Computed values

Crystal & Symmetry & Case & Functional & Remark & Computed band-gap energy [eV] & experiment \\
\hline
GeSe (germanium monoselenide) & - & atomically thin sheet & PBEsol & - & 0.89 & - \\
vacancy-ordered double perovskite cesium tin(IV) chloride & Fm$\bar{3}$m & - & r²SCAN & - & 3.19 & band gap = 3.9 eV (vacancy-ordered double perovskite) \\
PbSb$_{2}$S$_{2}$Te$_{2}$ & R$\bar{3}$m & - & rVV10 & doubtful: the gap is so narrow that the bands may be crossed or inverted & 0.10 & - \\
Nb3Sn & Pm-3m & +3.6% shear strain between [001] and [110] & WC & - & 0.00 & unstrained Nb3Sn (phase not stated): band gap = 0 eV (a metal, no gap) \\
ordered Zn$_{0.25}$Cd$_{0.75}$O & Pm$\bar{3}$m & - & LDA & - & 0.00 & Zn0.25Cd0.75O (alloy, Fm-3m): optical gap = 2.8 eV \\
Ga4PAs3 & Pm & at 2 GPa & HSE06@PBE & - & 1.59 & Ga4PAs3 (alloy, F-43m): band gap = 1.72 eV (film, photoluminescence) \\
ordered In$_{0.5}$Al$_{0.5}$As$_{0.5}$Sb$_{0.5}$ & R3m & [0001], [11$\bar{2}$0] shear strain component = +6.75% & revPBE & - & 0.00 & - \\
InTe & Fm-3m & - & PBE+D3 & - & 0.00 & InTe (tetragonal TlSe-type, I4/mcm): band gap = 0.4 eV (77 K, scanning tunnelling spectroscopy) \\
ordered GeS$_{0.25}$Se$_{0.75}$ & Pm & ε$_{biax}$ = -2% in the (001) plane & HSE06@PBE & - & 0.71 & GeS0.25Se0.75 (alloy, Pnma): band gap = 1.27 eV (nanostructure, diffuse reflectance) \\
BaSr$_{2}$Cl$_{6}$ (barium strontium chloride) & P$\bar{6}$ & ε$_{biax}$ = -4.5% in the (0001) plane & BLYP & - & 5.16 & - \\
MgZnO2 & Pmc21 & on the lattice of CdZnO2 & HSEsol & - & 3.06 & MgZnO2 (alloy, P63mc): band gap = 4.5 eV (film) \\
SnGeSi2O8 & Cmm2 & -3% uniaxial strain along [100], other dimensions held & HSE06@PBE & - & 4.36 & - \\